DFT results

Pt₂Cu₄Al₉ (P3̄m1) by HSE -> density of states within about 0.4 eV of the Fermi energy 0.195 states/eV per atom
BiPOS₂ (P4/nmm) by MACE-MPA-0+D3(BJ) (machine-learned potential) -> formation enthalpy -0.58 eV atom⁻¹
V₅Se₄ (I4/m) by PET-OMat-S (machine-learned potential) -> mean atomic volume 16.1 A^3/atom
trirutile-type MgBi₂O₆, +3% [110] uniaxial strain by r²SCAN (remark: doubtful) -> distance from O to its farthest first-shell neighbor 2.163 angstrom
CrO₂Cl₂ (P2₁), under 0.5 GPa by rev-vdW-DF2 -> theoretical Eg 2.01 eV
Cu₂MnTiS₄ (Fmm2) by SevenNet-0+D3(BJ) (machine-learned potential) -> isotropic shear modulus μ (Hill approximation) 10.09 GPa, E_Hill 28.73 GPa, largest normal-mode wavenumber at the simulation cell's Brillouin-zone center 411.2 cm^-1, Poisson's ratio (Voigt–Reuss–Hill average) 0.423, aggregate compressional wave velocity VP 4.331 km/s, polycrystalline transverse sound velocity 1.579 km/s
C2Cl4N3P (Cmcm), at 0.5 GPa by evGW0@r2SCAN -> theoretical minimum direct band gap 6.581 eV
α-Zn₃P₂ by r²SCAN -> mean atomic volume 18.3 A^3/atom; vs measured: volume = 18.59 Å³/atom (diffraction)